DFT results

* rhombohedral Ba₄Mo₂TcO₁₂ (R3̄m): r2SCAN+U compression modulus 102 GPa
* rhombohedral PdTe₂ (R3̄m): r²SCAN volumetric mass density 7.27 g/cm³, energy relative to the most stable decomposition products 46 meV per atom, cohesive energy 3.17 eV/atom, N(EF) 0.38 per eV per atom; vs experimental value: PdTe2 (CdI2 type, P-3m1): density 8.29 g/cm³ (polycrystal)
* hexagonal MoAgSbS (P6₃mc): HSE calculated electronic band gap 0.6 eV
* rhombohedral Rb₃SbTe₃Se (R3m): r2SCAN+rVV10 magnetic moment 0.0 μ_B/atom
* monoclinic Sr₄ZnN₃ (C2/m), ISPIN = 1: r²SCAN volumetric mass density 4.17 g/cm³, cohesive energy 3.57 eV/atom, N(EF) 0.12 per eV per atom
* NiTi2V2N3 (Cmcm): r²SCAN volumetric mass density 6.19 g/cm³, energy relative to the most stable decomposition products 77 meV per atom, cohesive energy 6.03 eV/atom, N(EF) 0.53 per eV per atom
* monoclinic Ga₂ZrO₅ (C2/c): r²SCAN magnetic moment 0.0 μ_B/atom
* tetragonal Be₈BC₂N (P4/mmm): r²SCAN volumetric mass density 2.42 g/cm³, energy relative to the most stable decomposition products 111 meV per atom, cohesive energy 5.02 eV/atom
* orthorhombic Mg₃Ti₄O₈ (Immm): r2SCAN+U largest atomic magnetic moment 0.94 μ_B, saturation magnetization 0.00 T, absolute DOS spin polarization at EF 0.00 %, ferromagnetic stabilization energy relative to the lowest competing magnetic order -116 meV per magnetic atom
* orthorhombic NaSrP (Pnma): r²SCAN compression modulus 40 GPa
* mLd-type Mg₂Al₂O₅: r²SCAN enthalpy of formation -3.1 eV/atom
* YSc(BO3)2 (C2): r²SCAN compression modulus 136 GPa
* trigonal BC₃N (P3m1): r²SCAN enthalpy of formation -0.5 eV/atom
* monoclinic NiCoSnO₅ (Cc): r2SCAN+U+rVV10 magnetic moment 0.4 μ_B/atom
* Sn5Si (P63/mcm): r²SCAN volumetric mass density 5.33 g/cm³, energy relative to the most stable decomposition products 55 meV per atom, cohesive energy 3.44 eV/atom, N(EF) 0.01 per eV per atom
* monoclinic La₃Au₅Si₂ (Cm): r²SCAN enthalpy of formation -0.8 eV/atom
* FeScAlCrTe6 (P-1): r2SCAN+rVV10 enthalpy of formation -0.6 eV/atom
* hcp Ru (P6₃/mmc): r²SCAN calculated electronic band gap 0.0 eV; vs experimental value: band gap 0 eV (hexagonal, a metal, no gap)
* Cr2AlC MAX phase (P63/mmc), double counting: fixed, bands: r2scan, kelvin: 600: r2SCAN+DMFT at 600 K with a fixed double counting, paramagnetic DMFT gap in the paramagnetic phase 0.0 eV, DMFT mass enhancement 1/Z 1.38; vs experimental value: Cr2AlC (P63/mmc): band gap 0 eV (a metal, no gap)
* TiP-type HfAs (101̄2) (P6₃/mmc): r²SCAN electron work function 3.5 eV
* MnFeF5 (C2/c): r2SCAN+U energy gain ΔE of the spin-spiral (SS) state vs. the lowest collinear state 0.0 meV per magnetic atom, twist rate of the spin spiral 0 ° per nm, spin-spiral turn angle between the closest neighbors that turn, measured from collinear alignment 0.00 degrees, fraction of the spin-twist energy cost canceled by competing exchange interactions 75 %
* BaAu2NbS4 (Cm): r²SCAN enthalpy of formation -1.1 eV/atom
* BPO4 (C2221): r2SCAN0 volume 10 Å^3/atom; vs experimental value: BPO4 (P3121): volume 9.48 Å³/atom (diffraction)
* cubic Er₄MgCo (F4̄3m): r2SCAN+DMFT at 600 K with a fixed double counting (remark: 4f levels left out) smaller of the magnetic-ion shares of the valence and conduction band edge states in DMFT, taken as 0 when no gap exists or a wide band sets it 0.00 %
* Re2Si (Cmcm): r²SCAN calculated electronic band gap 0.0 eV
* triclinic MnNbP₂O₆ (P1̄): r2SCAN+U+rVV10 (remark: the magnetic order is undecided) largest atomic magnetic moment 4.23 μ_B, saturation magnetization 0.00 T, absolute DOS spin polarization at EF 0.00 %, ferromagnetic stabilization energy relative to the lowest competing magnetic order -2 meV per magnetic atom
* K3SnOF5 (P21): r²SCAN magnetic moment 0.0 μ_B/atom
* orthorhombic CuSiO (C222): r²SCAN enthalpy of formation -1.4 eV/atom
* hexagonal VCr₃Ni₃ (P6̄m2): r²SCAN (remark: the magnetic order is undecided) largest atomic magnetic moment 1.00 μ_B, saturation magnetization 0.00 T, absolute DOS spin polarization at EF 0.00 %, ferromagnetic stabilization energy relative to the lowest competing magnetic order -15 meV per magnetic atom
* BaCrHfO6 (P21/m): r²SCAN volume 17 Å^3/atom
* tetragonal Cu₃Be₂O₅ (P4₂/mmc): r2SCAN+U compression modulus 187 GPa
* monoclinic NaMgAlIrO₆ (C2): r2SCAN+rVV10 shear elastic modulus 41 GPa